Calculated properties

Calculations on Li$_{2}$InPb (Fm-3m, No. 225) with MACE-MPA-0 (machine-learned potential) (remark: without LO-TO splitting) yield a top optical phonon of 252 cm⁻¹.

Calculations on ordered SnSe$_{0.25}$S$_{0.25}$Te$_{0.5}$ (P4/mmm, No. 123) with PET-OMat-S (machine-learned potential) (remark: without LO-TO splitting) yield a top optical phonon of 94 cm⁻¹.

Calculations on CaZrNi$_{4}$Ge$_{4}$ (C2/m, No. 12) ((100)-plane biaxial strain: +0.5%) with GGA-PBEsol yield a lattice constant a of 10.54 Å, a lattice constant b of 3.948 Å, a lattice constant c of 7.906 Å, a density of 7.143 g/cm³, a mean distance to the nearest neighbour of 2.444 Å and a shortest distance from Ge to its first shell of neighbours of 2.284 Å.

Calculations on ordered Pt$_{2}$Ge$_{0.5}$Si$_{0.5}$ (C2/m, No. 12) with MACE-MPA-0 (machine-learned potential) (remark: doubtful) yield a shear modulus (Hill average) of 32.99 GPa, a Young's modulus (Hill average) of 93.38 GPa, a Poisson's ratio (Hill average) of 0.415, a longitudinal speed of sound in a polycrystal of 3.887 km/s, a transverse speed of sound in a polycrystal of 1.480 km/s and an elastic Debye temperature of 197.6 K.

With LDA, we obtain for rhombohedral Sb (remark: doubtful) a density of states within about 0.4 eV of the Fermi level of 0.163 states/eV per atom.

Calculations on NiZnSn$_{2}$ (P-3m1, No. 164) (2.5 GPa) with GGA-PBE yield a calculated band gap of 0.0 eV.

Calculations on PdPbBi (I4mm) (+0.5% biaxial strain in the (001) plane) with LDA (VWN) yield a density of states at the Fermi level of 0.427 states/eV per atom and a mean Fermi velocity of 8.573 10⁵ m/s.

With GGA-PBEsol, we obtain for BaSrFeBiO$_{6}$ (F-43m, No. 216) (remark: not the ground state) a lattice constant a of 8.197 Å, a density of 7.063 g/cm³ and a mean distance to the nearest neighbour of 2.121 Å.

With GGA-PBEsol, we obtain for Y$_{2}$Pd$_{2}$Pb (P4/mbm, No. 127) (uniaxial ε_[001] = +1%, ε$_{⊥}$ = 0) (remark: doubtful) a density of states within about 0.2 eV of the Fermi level of 0.561 states/eV per atom and an energy relative to the unstrained cell of 0.786 meV/atom.

With GGA-PBEsol, we obtain for SiSn (R3m) a density of 4.529 g/cm³, a mean distance to the nearest neighbour of 2.594 Å, a lattice constant a of 4.236 Å, a lattice constant c of 72.75 Å and a mean distance from the Sn site to its 4 nearest neighbours of 2.595 Å.

Calculations on GaAlNAs (P3m1, No. 156) with SevenNet-l3i5 (machine-learned potential) yield a volume of 17 Å³ per atom.

With LAK, we obtain for Ag$_{3}$In (P-3m1, No. 164) (under biaxial strain of +2.4% in the (0001) plane, other dimensions fixed) (remark: doubtful) a mean Fermi velocity of 11.64 10⁵ m/s.

With PW91, we obtain for CsCl-type NiBe a density of states within about 0.2 eV of the Fermi level of 0.480 states/eV per atom and a mean Fermi velocity of 4.152 10⁵ m/s.

With r²SCAN+D3(BJ), we obtain for In8TeS3Se4 (P3m1) (+1% uniaxial strain along [1-100]) a volume of 29 Å³ per atom.

With TPSS, we obtain for hexagonal close-packed Al (remark: doubtful) a mean Fermi velocity of 14.49 10⁵ m/s.

With vdW-DF, we obtain for LiMgH$_{2}$ (P4/mmm, No. 123) (remark: without LO-TO splitting) a top optical phonon of 1385 cm⁻¹.

With PET-OMat-S (machine-learned potential), we obtain for Ir3Ni3GeSi2 (P-6) (-2.25% biaxial strain in the (0001) plane) an energy relative to the unstrained cell of 9.694 meV/atom and a mean in-plane stress, positive in tension of -5.681 GPa.

Calculations on ordered BaAgP$_{0.5}$Sb$_{0.5}$ (P-6m2, No. 187) with optB88-vdW yield a calculated band gap of 0.0 eV.

Calculations on α-Si3N4 (P31c) (+1.2% uniaxial strain along [0001]) with GFN1-xTB (tight binding) yield a volume of 11 Å³ per atom. As measured, unstrained Si3N4 (P31c) has a volume of 10.49 Å³/atom (diffraction).

With LDA, we obtain for HfW2 (Fd-3m) (on the lattice of HfV2) a density of states within about 0.2 eV of the Fermi level of 0.416 states/eV per atom.

With GGA-PBEsol, we obtain for a sheet of HfVTe4 (remark: doubtful: the average over energy may be far from the value at the Fermi level itself, and can even change the other way) a density of states within about 0.2 eV of the Fermi level of 0.534 states/eV per atom.

Calculations on NbReS$_{4}$ (P-6m2, No. 187) with rev-vdW-DF2 yield an energy of formation of -0.8 eV per atom.

Calculations on TiN (Fm-3m, No. 225) (at the lattice parameters of HfN) with rSCAN yield a bulk modulus of 114 GPa. Experiment gives unstrained TiN (Fm-3m) a bulk modulus of 270 GPa (polycrystal, 298 K).

With r²SCAN, we obtain for ordered Ta$_{0.75}$Nb$_{0.25}$C (P2/c, No. 13) a density of states within about 0.4 eV of the Fermi level of 0.302 states/eV per atom.